Relaxed structures from a DFT study of 2H-WSe2 (P63/mmc) with S on 1% of the Se sites (3.2×10²⁰ cm⁻³); bulk layered crystal, periodic array of neutral dopants, at the undoped r2SCAN+rVV10 lattice

They can include metastable forms, forms that only their symmetry keeps from distorting, and reference structures, such as a clean host or a free molecule. Many lattices were held, and may come from another functional.

A doped cell (1 S, 99 Se and 50 W atoms), relaxed in r2SCAN+rVV10 on the undoped crystal's lattice:
150
Lattice="0 0 13.1509 16.5001 0 0 8.2501 14.2895 0" pbc="T T T"
Se 1.649 0.952 1.621
Se 4.95 0.953 1.619
Se 8.25 0.953 1.619
Se 11.551 0.952 1.621
Se 14.85 0.953 1.621
Se 3.3 3.81 1.619
Se 6.6 3.811 1.619
Se 9.9 3.81 1.619
Se 13.2 3.809 1.62
Se 16.5 3.809 1.62
Se 4.95 6.669 1.619
Se 8.25 6.669 1.619
Se 11.55 6.668 1.619
Se 14.85 6.668 1.619
Se 18.15 6.668 1.619
Se 6.6 9.527 1.621
Se 9.899 9.527 1.62
Se 13.2 9.527 1.619
Se 16.501 9.527 1.619
Se 19.801 9.527 1.62
Se 8.251 12.384 1.621
Se 11.549 12.385 1.62
Se 14.85 12.385 1.619
Se 18.151 12.385 1.62
Se 21.449 12.384 1.621
W 3.3 1.905 3.288
W 6.6 1.905 3.287
W 9.9 1.905 3.288
W 13.201 1.905 3.29
W 16.5 1.905 3.29
W 4.95 4.763 3.287
W 8.25 4.763 3.287
W 11.55 4.763 3.288
W 14.85 4.763 3.288
W 18.15 4.763 3.288
W 6.6 7.621 3.288
W 9.9 7.621 3.288
W 13.2 7.621 3.287
W 16.5 7.621 3.287
W 19.8 7.621 3.288
W 8.25 10.48 3.29
W 11.55 10.479 3.288
W 14.85 10.479 3.287
W 18.15 10.479 3.288
W 21.45 10.48 3.29
W 9.899 13.337 3.29
W 13.2 13.337 3.288
W 16.5 13.337 3.288
W 19.801 13.337 3.29
W 23.1 13.337 3.288
Se 14.85 0.95 4.96
Se 1.65 0.953 4.958
Se 4.95 0.953 4.956
Se 8.25 0.953 4.956
Se 11.55 0.953 4.958
Se 3.3 3.811 4.956
Se 6.6 3.811 4.956
Se 9.9 3.811 4.956
Se 13.2 3.811 4.958
Se 16.5 3.811 4.958
Se 4.95 6.668 4.956
Se 8.25 6.668 4.956
Se 11.55 6.669 4.956
Se 14.85 6.669 4.956
Se 18.15 6.669 4.956
Se 6.6 9.526 4.958
Se 9.9 9.526 4.958
Se 13.2 9.526 4.956
Se 16.5 9.526 4.956
Se 19.8 9.526 4.958
Se 8.247 12.386 4.96
Se 11.55 12.384 4.958
Se 14.85 12.384 4.956
Se 18.15 12.384 4.958
Se 21.453 12.386 4.96
Se 3.296 1.903 8.193
Se 6.6 1.905 8.193
Se 9.905 1.903 8.193
Se 13.211 1.888 8.198
Se 16.489 1.888 8.198
Se 4.949 4.764 8.193
Se 8.251 4.764 8.193
Se 11.553 4.76 8.192
Se 14.85 4.759 8.191
Se 18.148 4.76 8.192
Se 6.6 7.626 8.193
Se 9.898 7.625 8.192
Se 13.2 7.621 8.191
Se 16.5 7.621 8.191
Se 19.802 7.625 8.192
Se 8.241 10.497 8.198
Se 11.547 10.481 8.191
Se 14.85 10.479 8.191
Se 18.153 10.481 8.191
Se 21.459 10.497 8.198
Se 9.88 13.336 8.198
Se 13.196 13.336 8.192
Se 16.504 13.336 8.192
Se 19.82 13.336 8.198
S 23.1 13.337 8.364
W 14.85 0.925 9.876
W 1.648 0.951 9.866
W 4.948 0.952 9.861
W 8.252 0.952 9.861
W 11.553 0.951 9.866
W 3.299 3.809 9.861
W 6.6 3.811 9.861
W 9.901 3.809 9.861
W 13.203 3.805 9.86
W 16.498 3.805 9.86
W 4.951 6.67 9.861
W 8.249 6.67 9.861
W 11.549 6.668 9.859
W 14.85 6.667 9.86
W 18.151 6.668 9.859
W 6.6 9.529 9.866
W 9.897 9.531 9.86
W 13.199 9.527 9.86
W 16.501 9.527 9.86
W 19.803 9.531 9.86
W 8.226 12.398 9.876
W 11.544 12.385 9.86
W 14.85 12.385 9.859
W 18.156 12.385 9.86
W 21.474 12.398 9.876
Se 3.3 1.905 11.531
Se 6.6 1.904 11.529
Se 9.9 1.905 11.531
Se 13.202 1.904 11.534
Se 16.499 1.904 11.534
Se 4.949 4.764 11.529
Se 8.251 4.764 11.529
Se 11.552 4.762 11.528
Se 14.85 4.761 11.528
Se 18.148 4.762 11.528
Se 6.6 7.621 11.531
Se 9.9 7.623 11.528
Se 13.2 7.621 11.528
Se 16.5 7.621 11.528
Se 19.8 7.623 11.528
Se 8.249 10.481 11.534
Se 11.549 10.48 11.528
Se 14.85 10.479 11.528
Se 18.152 10.48 11.528
Se 21.451 10.481 11.534
Se 9.898 13.336 11.534
Se 13.198 13.336 11.528
Se 16.502 13.336 11.528
Se 19.802 13.336 11.534
Se 23.1 13.337 11.58
